Simulation summary

Q: What does PBE give for a two-dimensional (2D) nanosheet of SnSSe (strained +0.8% along both in-plane axes) (remark: doubtful)?
A: The ionization potential (IP) is 6.69 eV.

Q: What does rev-vdW-DF2 give for h-BN in P6<sub>3</sub>/mmc, #194 (-1% [11-20] uniaxial strain)?
A: The mean atomic volume is 8.9 Å^3/atom.
Measurements on unstrained BN (P63/mmc) find a volume of 9.04 Å³/atom (diffraction).